First-principles data

Task: estimate the DFT (r2SCAN) result for cubic Ag-Cd compound AgCd (Pm$\bar{3}$m).
Answer: net magnetization 0.00 μB per atom

Q: What does PBEsol+DMFT at 600 K with a fixed double counting, paramagnetic give for orthorhombic MnB$_{4}$ (manganese boride) (Pnnm) (double counting: fixed, kelvin: 600)?
A: The DMFT gap in the paramagnetic phase is 0.0 eV, the m*/m$_{band}$ (DMFT) is 2.0, the electronic specific heat coefficient γ per formula unit from dynamical mean-field theory is 9.8 mJ/(mol K²), the largest dynamically screened local magnetic moment along a single axis in the paramagnetic phase (DMFT) is 0.5 μB and the maximum DMFT instantaneous local moment √⟨m_z²⟩ is 1.80 μB.

Task: estimate the DFT (r2SCAN) result for hexagonal Y$_{3}$Mg$_{3}$NiSi$_{2}$ (yttrium magnesium nickel silicide) (P$\bar{6}$2m).
Answer: net magnetization 0.00 μB per atom

Task: estimate the hybrid DFT (HSE06) result for monoclinic Te$_{3}$O$_{8}$ (C2).
Answer: theoretical energy gap 2.91 eV

Task: estimate the DFT (r2SCAN) result for LaAcTi2O6 (R32).
Answer: crystallographic density D$_{x}$ 7.32 g/cm³, E$_{coh}$ 6.89 eV atom⁻¹ and density of states at the Fermi level 0.333 per eV per atom

Task: estimate the DFT (r2SCAN) result for rhombohedral TlS (thallium sulfide) (R3m).
Answer: average volume per atom 25.3 Å³ per atom
Measurements on TlS (I4/mcm) find a volume of 25.76 Å³/atom (diffraction).

Task: estimate the DFT (r2SCAN) result for hexagonal HfOsB (hafnium osmium boride) (P$\bar{6}$2m).
Answer: crystallographic density D$_{x}$ 16.07 g/cm³, ΔE vs. competing phases 26 meV per atom, E$_{coh}$ 7.66 eV atom⁻¹ and density of states at the Fermi level 0.22 per eV per atom

Q: What does DFT (r2SCAN) give for tetragonal K-Cd-In-Sn compound KCd$_{2}$InSn (P4/nmm)?
A: The crystallographic density D$_{x}$ is 5.71 g/cm³, the E$_{coh}$ is 1.91 eV atom⁻¹ and the density of states at the Fermi level is 0.41 per eV per atom.

Task: estimate the DFT (PBE) result for B-Gd$_{2}$O$_{3}$.
Answer: average volume per atom 14.7 Å³ per atom
As measured, Gd2O3 (Ia-3) has a volume of 15.70 Å³/atom (diffraction).

Task: estimate the r2SCAN+U result for KMnFeO4 (Pc).
Answer: crystallographic density D$_{x}$ 3.71 g/cm³ and ΔE vs. competing phases -3 meV per atom

Q: What does DFT (r2SCAN) give for hexagonal ScNbSe$_{2}$ (scandium niobium selenide) (P6$_{3}$/mmc) (no spin)?
A: The average volume per atom is 18.8 Å³ per atom.

Q: What does r2SCAN+U give for TaV3O6 (R3)?
A: The maximum on-site magnetic moment is 2.07 μB, the μ_0M_s is 0.22 T and the FM stabilisation energy against the most favourable competing order is -107 meV per magnetic atom.

Q: What does hybrid DFT (HSE06) give for orthorhombic Cu$_{2}$SiS$_{3}$ (Cmc2$_{1}$)?
A: The theoretical E$_{g}$^dir is 2.63 eV.
Experimentally, Cu2SiS3 (Cc) has a band gap of 2.56 eV (powder).

Task: estimate the hybrid DFT (HSE06) result for Li2NiF4 (P1).
Answer: net magnetization 0.17 μB per atom

Task: estimate the hybrid DFT (HSE06) result for rhombohedral PdTcBr$_{6}$ (palladium technetium bromide) (R3).
Answer: theoretical energy gap 1.74 eV

Q: What does r2SCANh give for tetragonal AlZn$_{2}$SbN$_{4}$ (I$\bar{4}$)?
A: The ΔH$_{f}$ is -0.42 eV atom⁻¹.